First-principles data

Q: What does HISS give for InMgRh2 (Fm-3m)?
A: The computed band gap is 0.00 eV.

Q: What does HISS give for ordered Ba0.5Sr0.5Au2AgZn2 (C2/m)?
A: The computed band gap is 0.00 eV.

Q: What does GW (G0W0 from HSE06) give for BeCdSe2 (I-42d)?
A: The computed band gap is 3.29 eV.

Task: estimate the HSE06 result for Mo3W4 (R3m).
Answer: computed band gap 0.00 eV

Q: What does HSE12 give for BCaMg2N3 (P63/mmc) ((0001)-plane biaxial strain: -1.5%)?
A: The computed band gap is 1.21 eV.

Task: estimate the r2SCAN result for AsPtSr (I41md).
Answer: computed band gap 0.00 eV
Experimentally, AsPtSr (P63/mmc) has a band gap of 0 eV (a metal, no gap).

Task: estimate the HSE06 result for rock-salt BaO (Fm-3m).
Answer: computed band gap 3.35 eV
When BaO (Fm-3m) is measured, the band gap is 4.0 eV (rocksalt).

Task: estimate the HSE06 result for FH3K2Mg (Immm).
Answer: computed band gap 4.67 eV

Q: What does HSEsol give for Ag2Al2La (I4/mmm) (3 GPa)?
A: The computed band gap is 0.00 eV.

Q: What does PBEsol give for CaN4Si2Zn (I-4)?
A: The computed band gap is 2.75 eV.

Q: What does r²SCAN0 give for Al3AsSb2 (P3m1) (at 2 GPa)?
A: The computed band gap is 2.01 eV.

Q: What does HSE06 give for ScCu2YO4 (P-3m1) (on the lattice of ScCu2InO4)?
A: The computed band gap is 3.71 eV.

Q: What does M06-2X give for ordered Mg0.5Hg0.25Zn0.25Te (I-42m)?
A: The computed band gap is 4.11 eV.

Task: estimate the LDA result for CHfNTi (P2/m).
Answer: computed band gap 0.00 eV

Task: estimate the SCAN result for FeGaGe (P4/nmm).
Answer: computed band gap 0.00 eV

Task: estimate the r²SCAN+D3(BJ) result for Ba2GaNbO6 (Fm-3m).
Answer: computed band gap 3.77 eV

Task: estimate the HSE06 result for Cd3Ir2 (P-3m1) (in the unit cell of Ir2In3).
Answer: computed band gap 0.00 eV

Q: What does HSE06 give for AgRu2 (P63/mmc)?
A: The computed band gap is 0.00 eV.

Task: estimate the GW (G0W0 from r²SCAN) result for GeLaO6Ta (P-31c).
Answer: computed band gap 5.70 eV

Q: What does PBEsol give for LaLuO3 (R-3)?
A: The computed band gap is 3.75 eV.
When LaLuO3 (Pnma) is measured, the optical gap is 5.6 eV (at an unstated temperature, on a single crystal).

Q: What does LDA give for YSc2InN4 (I-4m2) (-2.4% biaxial strain in the (001) plane)?
A: The computed band gap is 0.64 eV.

Task: estimate the HSE12 result for InIrRhTi (I-4m2).
Answer: computed band gap 0.00 eV

Q: What does DD-r²SCANH+SOC give for F6GeSr (Fm-3m) ((111)-plane biaxial strain: +1.2%)?
A: The computed band gap is 13.43 eV.

Q: What does r²SCAN+rVV10 give for CuMg3Pt2 (Cmmm)?
A: The computed band gap is 0.00 eV.